[PBEsol] Hf2SnGeO8 in Immm, -1.2% uniaxial strain parallel to [100]: cell parameter a = 6.167 Å, cell parameter along the b axis = 6.691 Å, length of lattice vector c = 6.717 Å, mass density = 8.103 g/cm³, mean nearest-neighbour distance = 1.971 Å, shortest Hf nearest-neighbour distance = 2.033 Å
[PBE] Cd2Hg2S2TeSe in Pm, +2.4% uniaxial strain parallel to [001]: cell parameter a = 7.611 Å, cell parameter along the b axis = 4.335 Å, length of lattice vector c = 7.795 Å, mass density = 6.193 g/cm³, mean nearest-neighbour distance = 2.645 Å, shortest Se nearest-neighbour distance = 2.689 Å
[PBE] Sn3GeSi in R3m, biaxial ε∥ = -3%, (0001) plane: cell parameter a = 4.288 Å, length of lattice vector c = 54.99 Å, mass density = 5.199 g/cm³, mean nearest-neighbour distance = 2.608 Å, shortest Sn nearest-neighbour distance = 2.625 Å, longest Sn bond length in the first coordination shell = 2.882 Å
[r2SCAN] TiHfCN in P4/mmm: cell parameter a = 3.174 Å, length of lattice vector c = 4.393 Å, mass density = 9.470 g/cm³, mean nearest-neighbour distance = 2.197 Å, shortest Hf nearest-neighbour distance = 2.197 Å, longest Hf bond length in the first coordination shell = 2.244 Å
[PBEsol] GeSi7 in Amm2, 1.5 GPa: cell parameter a = 3.841 Å, cell parameter along the b axis = 7.682 Å, length of lattice vector c = 10.86 Å, mass density = 2.790 g/cm³, mean nearest-neighbour distance = 2.345 Å
[PBE] Sr3NbRu2O9 in Cmmm, biaxial ε∥ = -2%, (001) plane: cell parameter a = 5.535 Å, cell parameter along the b axis = 16.63 Å, length of lattice vector c = 4.063 Å, mass density = 6.235 g/cm³, mean nearest-neighbour distance = 2.116 Å, shortest O nearest-neighbour distance = 1.942 Å
[PBE+U] Cu2NiCrF7 in Imma: cell parameter a = 7.507 Å, cell parameter along the b axis = 10.54 Å, length of lattice vector c = 6.972 Å
[PBEsol] wurtzite BP: cell parameter a = 3.180 Å, length of lattice vector c = 5.275 Å, mass density = 3.004 g/cm³, mean nearest-neighbour distance = 1.952 Å; vs expt.: BP (F-43m): density = 2.971 g/cm³
[PBEsol] FePdNiPt in P4/mmm: cell parameter a = 3.775 Å, length of lattice vector c = 7.324 Å, mass density = 13.24 g/cm³, mean nearest-neighbour distance = 2.573 Å, shortest Ni nearest-neighbour distance = 2.539 Å, longest Ni bond length in the first coordination shell = 2.669 Å
[r2SCAN] Ca2AuN in Fm-3m, 2.5 GPa: cell parameter a = 6.642 Å, mass density = 6.599 g/cm³, mean nearest-neighbour distance = 2.876 Å, shortest Ca nearest-neighbour distance = 2.876 Å, longest Ca bond length in the first coordination shell = 2.876 Å, relative volume variation = -3.240 %
[r2SCAN] Pt4SiGe3 in Pm: cell parameter a = 5.746 Å, cell parameter along the b axis = 3.675 Å, length of lattice vector c = 6.103 Å, mass density = 13.22 g/cm³, mean nearest-neighbour distance = 2.462 Å, conventional unit cell angle β = 90.16 °
[r2SCAN] Pb2STe in P4/mmm: cell parameter a = 4.446 Å, length of lattice vector c = 6.293 Å, mass density = 7.662 g/cm³, mean nearest-neighbour distance = 3.144 Å
[PBEsol] BaFe2S3 in Cmcm: cell parameter a = 8.591 Å, cell parameter along the b axis = 10.38 Å, length of lattice vector c = 5.108 Å, mass density = 5.034 g/cm³, mean nearest-neighbour distance = 2.312 Å; vs expt.: a = 8.778, b = 11.233, c = 5.288 Å (orthorhombic two-leg ladder structure, single crystal, 300 K, single-crystal X-ray diffraction, on the paper's own axes)
[PBEsol] CaAl2Si2-type BaCd2As2: cell parameter a = 4.503 Å, length of lattice vector c = 7.608 Å, mass density = 6.363 g/cm³, mean nearest-neighbour distance = 2.838 Å; vs expt.: a = 4.516 Å (powder, Guinier X-ray diffraction)
[PBE] Ta2O5 in C2/m: cell parameter a = 8.678 Å, cell parameter along the b axis = 6.719 Å, length of lattice vector c = 5.959 Å, mass density = 5.662 g/cm³, mean nearest-neighbour distance = 1.884 Å, conventional unit cell angle β = 131.8 °; vs expt.: Ta2O5 (phase not stated): density = 8.2 g/cm³ (printed as specific gravity)
[PBEsol] Hf2TiSnO8 in Immm, +1.5% uniaxial strain along [010]: cell parameter a = 6.263 Å, cell parameter along the b axis = 6.787 Å, length of lattice vector c = 6.750 Å, mass density = 7.542 g/cm³, mean nearest-neighbour distance = 2.018 Å, shortest Hf nearest-neighbour distance = 2.067 Å
[PBE+U] Eu2MoB2 in Pnma: cell parameter a = 7.217 Å, cell parameter along the b axis = 5.672 Å, length of lattice vector c = 10.95 Å
[r2SCAN] Ga2AsBi in P-4m2, 1 GPa: cell parameter a = 5.249 Å, length of lattice vector c = 3.235 Å, mass density = 7.887 g/cm³, mean nearest-neighbour distance = 2.715 Å, shortest Bi nearest-neighbour distance = 2.876 Å, longest Bi bond length in the first coordination shell = 3.336 Å
[r2SCAN] MgZnO2 in P-3m1: cell parameter a = 2.996 Å, length of lattice vector c = 14.68 Å, mass density = 5.312 g/cm³, mean nearest-neighbour distance = 2.113 Å
[PBE+D3(BJ)] Au4C3 in R-3m: cell parameter a = 3.225 Å, length of lattice vector c = 33.42 Å, mass density = 13.63 g/cm³, mean nearest-neighbour distance = 2.102 Å
[PBE] CsPbI3 in P4/mbm, biaxial ε∥ = +2%, (001) plane: cell parameter a = 9.016 Å, length of lattice vector c = 6.451 Å, mass density = 4.565 g/cm³, mean nearest-neighbour distance = 3.409 Å, shortest I nearest-neighbour distance = 3.226 Å, longest I bond length in the first coordination shell = 3.270 Å; vs expt.: unstrained CsPbI3 (β, tetragonal perovskite, P4/mbm): a = 8.827, c = 6.299 Å (high-temperature phase)
[PBE] ZrCr3N4 in Cmmm, 3 GPa: cell parameter a = 5.968 Å, cell parameter along the b axis = 8.519 Å, length of lattice vector c = 3.064 Å, mass density = 6.465 g/cm³, mean nearest-neighbour distance = 2.095 Å, shortest N nearest-neighbour distance = 2.048 Å
[PBEsol] Fe3Co2Cu7 in P-4m2, 4 GPa: cell parameter a = 3.567 Å, length of lattice vector c = 10.45 Å, mass density = 9.120 g/cm³, mean nearest-neighbour distance = 2.464 Å, shortest Co nearest-neighbour distance = 2.437 Å, longest Co bond length in the first coordination shell = 2.522 Å
[PBEsol] Pb2FeNbO6 in P4/mmm, +0.8% uniaxial strain parallel to [001]: cell parameter a = 3.945 Å, length of lattice vector c = 7.983 Å, mass density = 8.811 g/cm³, mean nearest-neighbour distance = 2.106 Å, shortest O nearest-neighbour distance = 1.972 Å, longest O bond length in the first coordination shell = 2.013 Å; vs expt.: unstrained PbNb0.5Fe0.5O3 (alloy, rhombohedral perovskite, R3m): density = 8.47 g/cm³ (ceramic, 298 K, X-ray density, X-ray diffraction)